crystal, space group, case, measured, theory, result
niobium arsenide, P-6m2, -, -, RPBE, average DOS within approximately ±0.2 eV of the Fermi level 0.195 states/eV per atom
TiSnS₄, P2/m, on the lattice of HfSnS4, -, rVV10, average DOS within approximately ±0.2 eV of the Fermi level 0.201 states/eV per atom
Nb₃MoSi₄, Pm, -, -, r2SCAN, average DOS within approximately ±0.2 eV of the Fermi level 0.525 states/eV per atom
NiAs-type vanadium monosulfide, -, -, -, LDA+SOC, average DOS within approximately ±0.2 eV of the Fermi level 0.775 states/eV per atom; Fermi-surface average of vF 3.354 10⁵ m/s
CrCS, Pmn2₁, -0.8% biaxial strain in the (001) plane, -, PBEsol, average DOS within approximately ±0.2 eV of the Fermi level 0.638 states/eV per atom; E_strained − E_unstrained 1.175 meV per atom; average of the two in-plane principal stresses (tension taken as positive) -2.310 GPa
α-tin, -, -, "C11 69 GPa (cubic, single crystal), C12 29.3 GPa (inelastic neutron scattering), C44 36.2 GPa (inelastic neutron scattering); Sn (I41/amd): Young's modulus 55 GPa (298 K); Sn (tetragonal, I41/amd): shear modulus 20.4 GPa (polycrystal)", PBEsol, average DOS within approximately ±0.2 eV of the Fermi level 0.069 states/eV per atom; Voigt–Reuss–Hill shear modulus 22.16 GPa; Young's modulus (Voigt–Reuss–Hill average) 56.54 GPa; C11 62.48 GPa; C12 31.72 GPa; C44 28.31 GPa
CoNiSi2, Pmm2, +4.5% shear strain between [001] and [010], -, LDA, average DOS within approximately ±0.2 eV of the Fermi level 0.489 states/eV per atom; Fermi-surface average of vF 3.186 10⁵ m/s; max. atomic spin moment ms 0.000 μ_B; E_strained − E_unstrained 10.86 meV per atom; shear stress τ 7.109 GPa
ordered Hf₀.₂₅Zr₀.₅Ti₀.₂₅Si, Pm, +1% biaxial strain in the (001) plane, -, PBE, average DOS within approximately ±0.2 eV of the Fermi level 0.282 states/eV per atom; E_strained − E_unstrained 2.656 meV per atom; average of the two in-plane principal stresses (tension taken as positive) 2.593 GPa